Q: What does HSE06@PBE give for an atomically thin sheet of HfSSe (C2/m, monoclinic) (2-layer slab)?
A: The calculated smallest direct gap is 1.543 eV.

Q: What does HSE06 hybrid DFT give for Ga_Si (site 2 of 3) in ordered Ge₁.₅Si₁.₅N₄ (Pm, monoclinic) (1 of 6 replaced)?
A: The calculated width of the largest electronic gap close to E_F is 3.969 eV, the calculated energy gap between occupied and unoccupied states is 0.000 eV and the max. atomic spin moment m_s is 0.233 μ_B.

Task: estimate the DFT (PBEsol) result for Sc₂InAl₃Mg₃O₁₂ (Cm, monoclinic) (remark: doubtful).
Answer: hole effective mass (harmonic mean over directions) 2.391 m₀

Task: estimate the DFT (PBE) result for In_Si (next to 6 Ni and 3 Pd) in Pd₃Ni₃GeSi₂ (P-6, hexagonal) (x_In = 25%).
Answer: electronic density of states near the Fermi level (within about 0.4 eV) 0.372 states/eV per atom

Q: What does MACE-MPA-0 (machine-learned potential) give for Eu₃Zn₆As₅P (P31m, trigonal)?
A: The atomic volume is 21.7 Å3/atom.

Task: estimate the DFT (PBE) result for TiNbCN (R3m, rhombohedral).
Answer: electronic density of states near the Fermi level (within about 0.2 eV) 0.354 states/eV per atom and mean Fermi velocity ⟨v_F⟩ 6.161 10⁵ m/s

Q: What does DFT (PBEsol) give for ZrGe₂Si₃N₈ (Pm, monoclinic)?
A: The hole effective mass (harmonic mean over directions) is 1.275 m₀, the maximum phonon frequency at Γ (simulation cell) is 1034 cm^-1 and the ΔE_mix vs. Pm Ge₃Si₃N₈ and Pm Zr₃Si₃N₈ is 26.58 meV per atom.

Task: estimate the HSE06+D3(BJ) result for an atomically thin sheet of InS (P-6m2, hexagonal) (4-layer slab).
Answer: VBM depth below vacuum 6.33 eV

Q: What does rev-vdW-DF2 give for ordered AlTe₀.₂₅Se₀.₃₇₅S₀.₃₇₅ (Cm, monoclinic)?
A: The atomic volume is 25.4 Å3/atom.

Task: estimate the DFT (PBEsol) result for TaV₃ (Fm-3m, cubic).
Answer: electronic density of states near the Fermi level (within about 0.4 eV) 1.548 states/eV per atom, intraband plasma frequency ω_p (isotropic average) 7.727 eV, product of resistivity and electron mean free path, averaged over directions 3.784 10⁻¹⁶ Ω m² and mixing energy relative to V and Ta in the Im-3m structure 47.40 meV per atom

Task: estimate the PET-OMAD-S (machine-learned potential) result for gamma-CuI(110) (18.9 Å thick film).
Answer: specific surface energy 0.16 J/m²

When CoSi2 (Fm-3m) is measured, the volume is 12.87 Å³/atom (diffraction).
Task: estimate the PET-MAD-S 1.6 (machine-learned potential) result for CoSi2 (P-3m1).
Answer: atomic volume 11.8 Å3/atom